First-principles data

r²SCANh run on wurtzite InN (P63mc) finished: calculated electronic band gap = 0.7 eV; vs measured: band gap 0.7 eV (photoluminescence)
DFT-PBE run on Ba2 I2 S1 (Ibam) finished: calculated electronic band gap = 2.7 eV
DFT (r2SCAN) run on fluorite-type CoSi2 (Fm-3m), +3% biaxial strain parallel to (001), zero out-of-plane strain finished: calculated electronic band gap = 0.0 eV
HSE06@PBE run on ordered Ge1.5Si1.5N4 (Imm2), under biaxial strain of +3% in the (001) plane finished: calculated electronic band gap = 3.2 eV
PBE0+D3(BJ)-ATM run on Sr3Zr2TiO9 (Cmmm), +1.5% shear strain between [010] and [100] finished: calculated electronic band gap = 4.9 eV
DFT (r2SCAN) run on S1 Se1 Sn1 (P3m1), under biaxial strain of -2.4% in the (0001) plane finished: calculated electronic band gap = 0.5 eV; vs measured: S1 Se1 Sn1 (alloy, P-3m1): band gap 1.59 eV (nanostructure, diffuse reflectance)
DFT-PBE run on Ta1 W2 (P-3m1), fixed W2Mo cell finished: calculated electronic band gap = 0.0 eV
DFT-PBEsol run on cubic PbTiO3, relaxed from Pm-3m finished: calculated electronic band gap = 1.6 eV
DFT (r2SCAN) run on O2 Pb1 Sn1 (P4/nmm), under biaxial strain of -1.6% in the (001) plane finished: calculated electronic band gap = 0.7 eV
WC run on ordered CdS0.5Se0.5 (P3m1) finished: calculated electronic band gap = 0.6 eV
HSE06@PBE run on ordered In0.25Ga0.75Te0.5Se0.5 (P3m1), under biaxial strain of -2.4% in the (0001) plane finished: calculated electronic band gap = 1.2 eV
hybrid DFT (HSE06) run on Sr2RuNbO6 (I4/m), +1.5% biaxial strain in the (001) plane finished: calculated electronic band gap = 0.0 eV